Computed values

Measurements on GaPO4 (C2221) find a density of 3.26 g/cm³ (orthorhombic (pseudotetragonal), metastable modification, X-ray density) and a = 6.988, b = 6.962, c = 6.877 Å (powder, diffraction, on the paper's own axes). Within r2SCAN, GaPO4 in C2221 is found to have a density of 3.262 g/cm³, a mean distance to the nearest neighbour of 1.580 Å, a lattice constant a of 6.964 Å, a lattice constant b of 6.988 Å, a lattice constant c of 6.891 Å and a mean distance from the P site to its 4 nearest neighbours of 1.531 Å.
Within r2SCAN, Y4AsP2Te in Cmmm is found to have a density of 5.172 g/cm³, a mean distance to the nearest neighbour of 2.872 Å, a lattice constant a of 8.284 Å, a lattice constant b of 11.67 Å, a lattice constant c of 4.118 Å and a mean distance from the Y site to its 6 nearest neighbours of 2.921 Å.